Compound; Space group; System; measured; Method; Remark; Result
rock-salt TaC; Fm-3m; +1.6% biaxial strain in the (001) plane; -; DFT (PBE); -; minimum optical phonon frequency ω_min at the Γ point (imaginary modes negative) 494.3 cm-1
tetragonal iridium oxide; No. 136; at 9 GPa; -; PET-OMAD-S (machine-learned potential); -; "C44 113.6 GPa; Poisson's ratio (Voigt–Reuss–Hill average) 0.372"
YScIn2N4; I-4m2; -; -; MACE-MPA-0 (machine-learned potential); -; "C44 108.2 GPa; Poisson's ratio (Voigt–Reuss–Hill average) 0.268; isotropic aggregate V_P 6.631 km s⁻¹; polycrystalline shear wave velocity 3.732 km s⁻¹; Debye temperature derived from elastic moduli 524.3 K"
hcp Zn; P63/mmc; +2.4% uniaxial strain along [11-20]; "unstrained Zn (distorted hcp, P63/mmc): density 7.14 g/cm³ (298 K); unstrained Zn (hcp, P63/mmc): a = 2.66, c = 4.937 Å"; DFT (PBEsol); doubtful: the k-mesh, or the interpolation on it, may be too coarse; "cell length c 4.613 Å; theoretical density 7.652 g cm⁻³; mean nearest-neighbour distance 2.648 Å; minimum distance from Zn to its nearest neighbors 2.648 Å; longest Zn bond length in the first coordination shell 2.782 Å; average transverse strain -0.555 %"
palladium; -; -; -; DFT (r2SCAN); -; "λ_e-ph 0.394; mean free path of electrons at 300 K 7.810 nm"
cubic W3Ni; No. 221; -; -; DFT (PBEsol); -; "average DOS within approximately ±0.2 eV of the Fermi level 0.804 states/eV per atom; Hill shear modulus 87.62 GPa; VRH-averaged elastic modulus E 239.1 GPa; C11 342.1 GPa; C12 270.1 GPa; C44 156.6 GPa"
BeZnSeTe; R3m; -; -; PET-OMAD-S (machine-learned potential); without LO-TO splitting; ω_max(Γ) 514 cm-1
rock-salt niobium carbide; No. 225; -; -; DFT (r2SCAN); -; "average DOS within approximately ±0.4 eV of the Fermi level 0.352 states/eV per atom; direction-averaged ω_p 7.656 eV; mean ρ_0 × λ over crystal directions 7.177 10⁻¹⁶ Ω m²"
rhombohedral TiNb2B6; No. 166; -; -; PET-OMAD-S (machine-learned potential); -; cell volume per atom 8.9 Å^3/atom
Al; Fm-3m; at 2.5 GPa; Al (Fm-3m) at ambient pressure: volume 16.60 Å³/atom (diffraction); DFT (PBEsol); -; cell volume per atom 15.7 Å^3/atom
VFe2Ga; Fm-3m; -; -; DFT (PBEsol); without LO-TO splitting; ω_max(Γ) 305 cm-1
LiAlSi; F-43m; -1% biaxial strain in the (110) plane; -; DFT-LDA; -; "strain energy E_s 1.730 meV atom⁻¹; average of the two in-plane principal stresses (tension taken as positive) -1.703 GPa"
rhombohedral AlBN2; No. 160; -; -; DFT (PBE); -; cell volume per atom 8.4 Å^3/atom
ZrZn; Pm-3m; -; -; rSCAN; doubtful; average v_F 2.846 10⁵ m/s
cubic mercury telluride; No. 216; -; shear modulus 14.7 GPa, Young's modulus 39.4 GPa (290 K, Hill average from single-crystal stiffnesses), C11 53.61 GPa (single crystal, 298 K), C12 38.1 GPa (zincblende, 290 K), C44 20.4 GPa (single crystal, 290 K), Poisson's ratio 0.344 (isotropic average of measured elastic constants); DFT (PBEsol); -; "Hill shear modulus 14.08 GPa; VRH-averaged elastic modulus E 38.01 GPa; C11 52.55 GPa; C12 36.78 GPa; C44 20.75 GPa; Poisson's ratio (Voigt–Reuss–Hill average) 0.349"
cubic TaWMo2; No. 225; -; -; PET-MAD-S 1.6 (machine-learned potential); -; bulk modulus B 200 GPa